Computed values

Task: estimate the GGA-PBEsol result for B2 RuTi.
Answer: bulk elastic modulus 235 GPa

Experiment gives In (I4/mmm) a bulk modulus of 39.3 GPa (298 K).
Task: estimate the r²SCAN result for fcc indium metal.
Answer: bulk elastic modulus 44 GPa

Q: What does SevenNet-0 (machine-learned potential) give for monoclinic SnSi5C6 (C2)?
A: The bulk elastic modulus is 202 GPa.

Q: What does MACE-MPA-0 (machine-learned potential) give for monoclinic YLuSi2O7 (C2/m)?
A: The bulk elastic modulus is 142 GPa.

Q: What does MACE-MPA-0 (machine-learned potential) give for cubic ordered Si0.5Sn0.5 (F-43m)?
A: The bulk elastic modulus is 70 GPa.

Measurements on AlAs (P63/mmc) find a bulk modulus of 73 GPa (NiAs type, high-pressure phase, extrapolated to zero pressure, EDXD).
Q: What does MACE-MPA-0 (machine-learned potential) give for NiAs-type aluminium arsenide (P63/mmc)?
A: The bulk elastic modulus is 81 GPa.

Task: estimate the PET-MAD-S 1.6 (machine-learned potential) result for orthorhombic TiWO5 (Pmn21).
Answer: bulk elastic modulus 141 GPa

Q: What does MACE-MPA-0 (machine-learned potential) give for trigonal YNdO3 (P3m1)?
A: The bulk elastic modulus is 130 GPa.

Task: estimate the GGA-PBE result for cubic Mg3Sn (Pm-3m).
Answer: bulk elastic modulus 43 GPa

Q: What does CHGNet 0.3.0 (machine-learned potential) give for rhombohedral LaFe2BiO6 (R32)?
A: The bulk elastic modulus is 128 GPa.

Task: estimate the PET-MAD-S 1.6 (machine-learned potential) result for monoclinic Sn2Si4CGe5 (Cm).
Answer: bulk elastic modulus 76 GPa

Task: estimate the GGA-PBE result for ZrPtGe (F-43m).
Answer: bulk elastic modulus 145 GPa

In experiments on unstrained CoTi (Pm-3m), the bulk modulus is 154 GPa.
Task: estimate the PET-OMat-S (machine-learned potential) result for cubic CoTi (Pm-3m) (in the unit cell of CoFe).
Answer: bulk elastic modulus 286 GPa

Q: What does GGA-PBE give for CdZnAs4 (F222)?
A: The bulk elastic modulus is 41 GPa.

Task: estimate the GGA-PBEsol result for tetragonal ordered Sn0.25Si0.25Ge0.5 (P-4m2).
Answer: bulk elastic modulus 64 GPa

In experiments on GaS (P63/mmc), the bulk modulus is 37 GPa.
Task: estimate the rev-vdW-DF2 result for 2H-gallium monosulfide.
Answer: bulk elastic modulus 35 GPa

Q: What does PET-OMat-S (machine-learned potential) give for monoclinic Mg2MnSe3 (C2/m)?
A: The bulk elastic modulus is 65 GPa.

Task: estimate the PBEsol+D3(BJ) result for hexagonal ordered GaTe0.5Se0.5 (P-6m2).
Answer: bulk elastic modulus 37 GPa

Task: estimate the WC result for rhombohedral Zn2AsI (R3m).
Answer: bulk elastic modulus 35 GPa

As measured, Rh (Fm-3m) has a bulk modulus of 270.4 GPa (measurement temperature between 1 and 300 K).
Q: What does LDA give for face-centered cubic elemental rhodium?
A: The bulk elastic modulus is 324 GPa.

Task: estimate the MACE-MPA-0 (machine-learned potential) result for MnPdNi2 (R3m) (remark: not the ground state).
Answer: bulk elastic modulus 136 GPa

Task: estimate the r²SCAN result for PtAl2 (I4/mmm).
Answer: bulk elastic modulus 160 GPa

Task: estimate the GFN1-xTB (tight binding) result for rhombohedral Co3PtSi4 (R3).
Answer: bulk elastic modulus 147 GPa

Q: What does SevenNet-l3i5 (machine-learned potential) give for monoclinic Ru2IrAg (C2/m)?
A: The bulk elastic modulus is 220 GPa.